DFT results

1. TaNbCN in P3m1, +0.5% uniaxial deformation along [1-100]: PET-OMAD-S (machine-learned potential) volume 11.0 Å³ per atom
2. B₄N₃P in Pmm2: PBE+D3(BJ) volume 10.4 Å³ per atom
3. ω-titanium: EAM (force field) volume 18.1 Å³ per atom; vs experiment: Ti (P63/mmc): volume = 17.66 Å³/atom (diffraction)
4. ordered In₀.₇₅Ga₀.₂₅P in Amm2: PET-OMat-S (machine-learned potential) volume 25.0 Å³ per atom
5. AlGa2N3 in P-3m1: r2SCAN volume 9.0 Å³ per atom
6. MoReS₂Te₂ in P3m1: PBE+D3(BJ) volume 20.0 Å³ per atom
7. TiGaSb in Fdd2, (010) biaxial strain, ε = +0.8%: PBEsol volume 18.2 Å³ per atom
8. MnFe₂Pt₂Co₇ in Pmm2: MACE-MPA-0 (machine-learned potential) volume 12.2 Å³ per atom
9. dihafnium sulfide (Hf₂S) in P6₃/mmc, (11-20) biaxial strain, ε = +0.5%: PBE volume 19.7 Å³ per atom
10. Sr₂SnPbO₆ in I4/m: WC volume 14.0 Å³ per atom
11. La₃ReO₈ in Cmcm, +1% uniaxial deformation along [100]: PBEsol volume 13.8 Å³ per atom; vs experiment: unstrained La3ReO8 (P21/m): volume = 13.90 Å³/atom (diffraction)
12. barium calcium tungstate (Ba₂CaWO₆) in I4/m: PBEsol volume 14.7 Å³ per atom; vs experiment: volume = 14.81 Å³/atom (diffraction)